compound; symmetry; case; functional; remark; result; observed
Al2Cu2Ni; Cm, No. 8; -; WC; doubtful: it includes the strain energy of another functional's geometry; formation energy -0.33 eV/atom; -
NiSb2; Pa-3, No. 205; (0 0 1) surface, 9.3 Å thick film; BEEF-vdW; -; theoretical band gap 0.00 eV; -
Al2GaIn3P6; Cm, No. 8; V_P^{0} (site 2 of 6), 36-atom simulation cell, with respect to the elemental phases; LDA; doubtful: it includes the strain energy of another functional's geometry; formation energy 3.33 eV; -
Cu2MgSiS4; I-42m, No. 121; (1 0 0) surface, 10.8 Å thick film; HSE06; -; theoretical smallest direct gap 2.660 eV; bulk Cu2MgSiS4 (Pmn21): optical gap 3.2 eV (at an unstated temperature, by diffuse reflectance)
PtCuSb; Cmce, No. 64; (0 1 0) surface, 12.0 Å thick film; HSE06; -; theoretical band gap 0.00 eV; -
Ni3PdCo4; C2/m, No. 12; -; r2SCAN; -; shortest distance between two atoms 2.397 Å; -
Al3Ga2As4Sb; Imm2, No. 44; -; r2SCAN+SOC; doubtful: it includes the strain energy of another functional's geometry; formation energy -0.48 eV/atom; -
SrY3Co; R-3m; -; r2SCAN; -; "lattice constant a 7.647 Å; lattice constant c 9.351 Å"; -
LaIr2PdAl4; R-3m; -; r2SCAN; -; volume 17.6 Å³/atom; -
TaNiO4; I41md, No. 109; (1 1 0) surface, 11.6 Å thick film; PBEsol+DMFT; -; "largest lasting moment of a d shell in the paramagnet 1.025 μB; largest instantaneous moment of a d shell 1.397 μB"; -
In4NP2As; P1, No. 1; -; r2SCAN; -; theoretical gap between filled and empty levels 0.000 eV; -
ZnHg2Te3; Cc, No. 9; -; PBEsol; -; formation energy -0.23 eV/atom; -
LaPd4Zn8; C2/m; Ga substituting for Zn (14-fold site), 1 in 16; HSE06; -; density of states within about 0.4 eV of the Fermi level 0.382 states/eV per atom; -
ZnAg5Sb; P4/mmm, No. 123; -; PBEsol; -; "elastic constant C33 112.4 GPa; elastic constant C44 37.62 GPa; Poisson's ratio (Hill average) 0.386"; -
NaCaP; F-43m; (110) surface, 4.7 Å film; r2SCAN; -; ionization energy 3.71 eV; -
GaB2P3; Imm2, No. 44; (1 0 0) surface, 6.7 Å thick film; N12; -; ionization energy 5.26 eV; -
CrRb3H6; Fm-3m, No. 225; (1 1 0) surface, 12.3 Å thick film; PBEsol; -; largest spin moment on one atom 2.241 μB; -
WNb; -; (111) surface slab, thickness ≈ 7 Å; PBEsol; -; "lattice constant a 4.526 Å; mean distance to the nearest neighbour 2.655 Å; height between the outermost atoms 6.181 Å"; -
GaNi2La; R-3m, No. 166; Co_Ni, 1 in every 16 substituted; HSE06; -; density of states within about 0.4 eV of the Fermi level 0.510 states/eV per atom; -
Zn3Ag3Mg; P63/m, No. 176; (0001) surface, 9.0 Å thick film; HSE12; -; theoretical band gap 0.00 eV; -
ZnMgO2; Pmma, No. 51; (1 0 0) surface, 10.6 Å thick film; r2SCAN; -; electron affinity 2.36 eV; -
rhombohedral BiBaO3; -; Ge_Bi (site 2 of 2), 1 in every 6 substituted; r2SCAN+SOC; doubtful: it includes the strain energy of another functional's geometry; substitution energy -1.89 eV; -
Zr4N4BrClI2; Fmm2; -; MACE-MPA-0+D3(BJ) (machine-learned potential); -; bulk modulus 46 GPa; -
BiBaLiCl6; P312, No. 149; -; SevenNet-l3i5 (machine-learned potential); -; "elastic constant C44 10.45 GPa; Poisson's ratio (Hill average) 0.361; longitudinal speed of sound in a polycrystal 2.974 km/s; transverse speed of sound in a polycrystal 1.385 km/s; elastic Debye temperature 148.0 K"; -